compound; symmetry; case; method; result; expt.
HgCdSe2; R3m; -; Stillinger-Weber (force field); frequency of the lowest Γ-point optical mode (negative values denote imaginary frequencies) 36.59 1/cm; -
hexagonal Zn2AuAgZr2; P-6m2, no. 187; at 7.5 gigapascals; r2SCAN; frequency of the lowest Γ-point optical mode (negative values denote imaginary frequencies) 87.99 1/cm; -
rhombohedral H4PbNCl3; R3, no. 146; -; r2SCAN; "frequency of the lowest Γ-point optical mode (negative values denote imaginary frequencies) 59.68 1/cm; average high-frequency dielectric constant 3.275; mean long-wavelength refractive index 1.810; birefringence Δn (n_e − n_o) 0.075"; -
Rh4Pt; I4/m; on the lattice of Rh4Ni; r2SCAN; frequency of the lowest Γ-point optical mode (negative values denote imaginary frequencies) 174.0 1/cm; -
SnPbScI7; Cm; -; r2SCAN; "frequency of the lowest Γ-point optical mode (negative values denote imaginary frequencies) 14.99 1/cm; average high-frequency dielectric constant 5.852; mean long-wavelength refractive index 2.419"; -
tetragonal AlGaPbS4; P4/nbm, no. 125; -; PET-OMAD-S (machine-learned potential); frequency of the lowest Γ-point optical mode (negative values denote imaginary frequencies) 21.65 1/cm; -
cubic CuRuHfMg; F-43m, no. 216; -; PBEsol; "frequency of the lowest Γ-point optical mode (negative values denote imaginary frequencies) 146.3 1/cm; electron-phonon interaction constant lambda 0.413; 300 K electron mean free path 5.750 nm"; -
monoclinic SnHfSe2Te2; C2/m, no. 12; biaxially strained by +1% in the (100) plane; rVV10; frequency of the lowest Γ-point optical mode (negative values denote imaginary frequencies) 12.41 1/cm; -
orthorhombic ordered Cs0.5Rb1.5NiO2; Amm2, no. 38; -; r2SCAN; frequency of the lowest Γ-point optical mode (negative values denote imaginary frequencies) 44.18 1/cm; -
trigonal Ge2P2Te5; P-3m1, no. 164; -; LDA; frequency of the lowest Γ-point optical mode (negative values denote imaginary frequencies) -74.13 1/cm; -
α-PbO2-type GeO2; Pbcn, no. 60; strained +4.5% in shear between [010] and [100]; r2SCAN; "frequency of the lowest Γ-point optical mode (negative values denote imaginary frequencies) 194.3 1/cm; average high-frequency dielectric constant 4.113; mean long-wavelength refractive index 2.028"; "unstrained GeO2 (P42/mnm): electronic permittivity 4.4 (along c); unstrained GeO2 (amorphous): refractive index 1.607 (at 589 nm)"
tetragonal AlInZnTe4; I-4, no. 82; -; PET-MAD-S 1.6 (machine-learned potential); frequency of the lowest Γ-point optical mode (negative values denote imaginary frequencies) 59.08 1/cm; -